First-principles data

Mn2HfAl (Fm-3m, No. 225) by r2SCAN => formation energy -0.20 eV per atom
NaMg2GaTe4 (Pc) by r²SCAN+rVV10 => density 4.01 g/cm³, energy above competing phases 44 meV/atom, cohesive energy 3.05 eV/atom
LaZnPO (P4/nmm, No. 129) by r²SCAN+rVV10 => calculated least direct gap 0.87 eV [observed: band gap 1.5 eV (approximate)]
BeGeAs2 (Pca2_1, No. 29), interstitial H atom by the study of a defect (r²SCAN, against HSE06's band edges) => defect's formation energy in mid-gap, under the growth that favours it 2.17 eV
Rb3CrSe4 (Pnma, No. 62), (111) facet by r²SCAN+rVV10 => surface energy 0.29 J/m²
CsCl-type LiHg (Pm-3m) by r2SCAN => density 9.61 g/cm³, energy above competing phases -39 meV/atom, cohesive energy 1.40 eV/atom, states at Fermi level 0.29 per eV per atom
β-Sr2SiO4 (P21/c) by r²SCAN+rVV10 => density 4.60 g/cm³, energy above competing phases -64 meV/atom, cohesive energy 6.23 eV/atom [observed: Sr2SiO4 (orthorhombic, Pnma): density 4.5 g/cm³ (298 K)]
TlY2Pa3O12 (P-3m1, No. 164), (01-12) facet by r2SCAN => surface energy 0.87 J/m²
Gd3SbO7 (Cmcm, No. 63), face: (1 1 0), rich: O by r2SCAN => surface energy of the lowest termination of (110) at the O-rich limit 1.06 J/m²
MgAl4As4Te (Pmn2_1, No. 31), (010) facet by r²SCAN+rVV10 => surface energy 0.46 J/m²
GeB2O4 (R-3) by HSE06 => calculated band gap 4.40 eV
Li4CaMg2Si2N6 (P-1) by r2SCAN => volume 10.6 Å³ per atom
SrBi2O4 (C2/m, No. 12), orbitals: Bi O Sr by r²SCAN+rVV10 => calculated excess of a free layer's least direct gap over its band gap 0.13 eV, depth of a free layer's highest filled level below the vacuum's 4.89 eV, step in the vacuum level across a free layer 0.00 eV, calculated excess of a free layer's band gap over the crystal's 0.53 eV, net moment of a free layer 0 μB per nm²
V4Os (I4/m, No. 87) by r2SCAN => net magnetic moment 0.00 μB per atom
Zn3TeSe2 (Cc, No. 9) by HSE06 => calculated least direct gap 2.27 eV
Li10Mg3Zn7N10 (C222, No. 21), (511) facet by r2SCAN (remark: may be polar) => surface energy 1.13 J/m²
K3Li5Bi2 (P-3m1, No. 164) by PBEsol => shear modulus 5 GPa, Young's modulus 14 GPa
Sc2Hf2ZrGe3 (Cmcm), (312) surface by r2SCAN => surface energy 1.61 J/m²
ScHf8TiN12 (P-1) by r2SCAN => bulk modulus 225 GPa
AgReTe4 (P2_1/c, No. 14), (001) facet by r²SCAN+rVV10 => surface energy 0.74 J/m²
NaMgAl13Te20 (P1, No. 1), neutral vacancy on the Al sublattice by r²SCAN+rVV10 => change of the net moment by a vacancy 0.99 μB
ScNi3 (P-4m2, No. 115), (001) facet by r2SCAN => work function 4.50 eV
Pb3Sn3Se5S (Cm, No. 8) by HSE06 => calculated band gap 1.08 eV
A-type Y2O3 (P-3m1, No. 164) by r2SCAN => volume 13.6 Å³ per atom [observed: Y2O3 (Ia-3): volume 14.90 Å³/atom (295 K, diffraction)]